formula; space group; case; method; remark; result; lab value
B1 MgTe; -; ε_[001] = +1%, uniaxial; DFT-HSE06; -; "calculated direct gap Eg,dir 2.978 eV; median optical excitation energy 5.150 eV; total energy per atom referenced to zero strain 0.652 meV/atom; stress along the uniaxial loading direction (positive for tension) 0.800 GPa"; unstrained MgTe (F-43m): band gap 3.6 eV
trigonal AlAgS2; P3m1, #156; ε_[11-20] = +1%, uniaxial; TASK; -; calculated direct gap Eg,dir 3.212 eV; unstrained AlAgS2 (chalcopyrite, I-42d): band gap 3.13 eV
rhombohedral Sr2NaKCl6; R3, #146; biaxial ε∥ = -2.4%, (10-10) plane; AM05; -; calculated direct gap Eg,dir 5.364 eV; -
tetragonal Lu3O4I; P4/mmm, #123; -; DD-PBE0; -; calculated direct gap Eg,dir 2.855 eV; -
rhombohedral PtZnF6; R-3, #148; -; PBEsol+U; -; calculated direct gap Eg,dir 2.112 eV; -
triclinic Sn3Ba8GeP8; P1, #1; biaxial ε∥ = -1.6%, (001) plane; DFT-r2SCAN; -; calculated direct gap Eg,dir 0.610 eV; -
orthorhombic TlK2As; Amm2, #38; -; rSCAN; doubtful: the gap is so narrow that the bands may be crossed or inverted; calculated direct gap Eg,dir 0.516 eV; -
monoclinic Al3Ga2AsSb4; Cm, #8; ε_[010] = +1%, uniaxial; DFT-HSE06; -; "calculated direct gap Eg,dir 1.122 eV; total energy per atom referenced to zero strain 0.807 meV/atom; stress along the uniaxial loading direction (positive for tension) 0.887 GPa"; -
C17H13F3O5S; P-1; at 1 GPa; HSE06+D3(BJ); -; calculated direct gap Eg,dir 2.547 eV; -
vacancy-ordered double perovskite PtRb2Cl6; -; biaxial ε∥ = +0.5%, (001) plane; evGW0@r²SCAN; -; calculated direct gap Eg,dir 4.823 eV; -
orthorhombic SnMg2Rb4Si; Amm2, #38; -; DFT-HSE06; -; "calculated direct gap Eg,dir 0.661 eV; hole effective mass (harmonic mean over directions) 1.213 m_e"; -
tetragonal RbCl2; I4/mmm, #139; biaxial ε∥ = +3%, (110) plane; AM05; -; calculated direct gap Eg,dir 2.534 eV; -